Simulation summary

[MACE-MPA-0 (machine-learned potential)] Zn2Ta2O7 [Fd-3m]: lowest zone-center optical phonon frequency (negative if imaginary) = -125.1 1/cm
[r²SCAN] MnZn3 [Pm-3m] (remark: not the ground state; doubtful): atomic volume = 13.9 Å^3/atom; vs measured: volume 14.38 Å³/atom (diffraction)
[r²SCAN+D3(BJ)] HfSSe [C2/m]: atomic volume = 24.0 Å^3/atom
[PBE] Si-XII: atomic volume = 18.3 Å^3/atom; vs measured: Si (Fd-3m): volume 20.02 Å³/atom (298 K, diffraction)
[RPBE] h-BN [P6_3/mmc], -1.5% (0001) biaxial strain: theoretical VBM–CBM gap = 3.73 eV; vs measured: unstrained BN (hexagonal, P63/mmc): band gap 6.4 eV (approximate)
[HSE06] 4H-SnS2: theoretical minimum direct band gap = 2.270 eV; vs measured: SnS2 (CdI2 type, P-3m1): smallest direct gap 2.88 eV (single crystal, forbidden direct transitions, optical absorption)
[SevenNet-l3i5 (machine-learned potential)] Mg6CdZnO8 [P4/mmm], uniaxial strain ∥ [001]: +2%, transverse dimensions constant: ΔE vs. the undeformed cell = 3.058 meV per atom, uniaxial stress σ (positive in tension) = 4.556 GPa
[PBEsol] TiSi2O6 [C2]: hole effective mass mh* harmonically averaged over directions = 2.721 mₑ
[revPBE+SOC] WMoS4, sheet, +1.5% uniaxial strain in its plane, at right angles to a shortest lattice vector: ionization potential = 5.64 eV
[PBEsol] Nb2Cd3Sb4 [P-43m]: theoretical VBM–CBM gap = 0.00 eV
[HSE06@PBE] In3P2N [Cmc2_1]: theoretical minimum direct band gap = 1.042 eV
[PET-OMAD-S (machine-learned potential)] cubic Laves phase Au2Pb, -1.6% (001) biaxial strain: atomic volume = 20.8 Å^3/atom; vs measured: unstrained Au2Pb (Fd-3m): volume 20.75 Å³/atom (diffraction)